Computed values

Task: estimate the PBE+D3(BJ) result for ordered SnS₁.₂₅Se₀.₇₅ in Cm.
Answer: volume 23.8 Å³ per atom

Q: What does r2SCAN give for RhCo in Fd-3m (remark: doubtful: it includes the strain energy of another functional's geometry)?
A: The formation energy is 0.04 eV per atom.

Q: What does PET-OMat-S (machine-learned potential) give for PtNiCo₂ in P4mm?
A: The lowest optical phonon at the zone centre (negative if imaginary) is 135.8 cm⁻¹.

Task: estimate the PET-OMat-S (machine-learned potential) result for BaMg₂P₂ in P-3m1 (at the lattice parameters of BaCd₂P₂).
Answer: lowest optical phonon at the zone centre (negative if imaginary) 95.41 cm⁻¹

In the lab, Mo (Im-3m) shows a C44 of 110 GPa (bcc), a Poisson's ratio of 0.3, a longitudinal speed of sound of 6.451 km/s (298 K, quasi-isotropic), a transverse speed of sound of 3350 m/s, or 3.35 km/s (bcc) and a Debye temperature of 380 K (bcc, mean value).
Q: What does PBE give for body-centered cubic molybdenum?
A: The elastic constant C44 is 98.99 GPa, the Poisson's ratio (Hill average) is 0.305, the longitudinal speed of sound in a polycrystal is 6.422 km/s, the transverse speed of sound in a polycrystal is 3.404 km/s and the elastic Debye temperature is 451.2 K.

Q: What does PBE give for MnFeGe₂ in P2₁ (under uniaxial strain of -0.8% in the [100] direction)?
A: The longest distance from Mn to its first shell of neighbours is 2.904 Å and the mean transverse strain is 0.206 %.

Task: estimate the PBE result for zinc-blende SiGe in F-43m.
Answer: shear modulus (Hill average) 55.32 GPa, Young's modulus (Hill average) 133.1 GPa and energy relative to the Imm2 structure 11.51 meV/atom

Q: What does PBEsol give for PtCoNi₆ in R-3m?
A: The density is 11.27 g/cm³, the mean distance to the nearest neighbour is 2.375 Å, the lattice constant a is 3.981 Å, the lattice constant c is 19.52 Å and the mean distance from the Pt site to its 8 nearest neighbours is 2.488 Å.

Task: estimate the PBEsol result for Mn₂AuPdNi₄ in Pmmm.
Answer: density 10.90 g/cm³, mean distance to the nearest neighbour 2.571 Å, lattice constant a 3.633 Å, lattice constant b 3.678 Å, lattice constant c 7.390 Å and mean distance from the Au site to its 12 nearest neighbours 2.611 Å

Measurements on unstrained BeO (P63mc) find a volume of 6.90 Å³/atom (diffraction).
Q: What does MACE-MPA-0 (machine-learned potential) give for wurtzite beryllia in P6₃mc (under uniaxial strain of +2% in the [11-20] direction)?
A: The volume is 7.2 Å³ per atom.

In the lab, GaAs0.5Sb0.5 (alloy, F-43m) shows a band gap of 0.81 eV.
Task: estimate the HSE06 result for CuAu-ordered GaAs₀.₅Sb₀.₅.
Answer: computed smallest direct gap 0.182 eV

Q: What does PET-MAD-S 1.6 (machine-learned potential) give for ordered Hf₀.₇₅Zr₀.₂₅C in Cmmm (under uniaxial strain of +1.5% in the [100] direction)?
A: The energy relative to the unstrained cell is 3.350 meV/atom and the uniaxial stress, positive in tension is 5.643 GPa.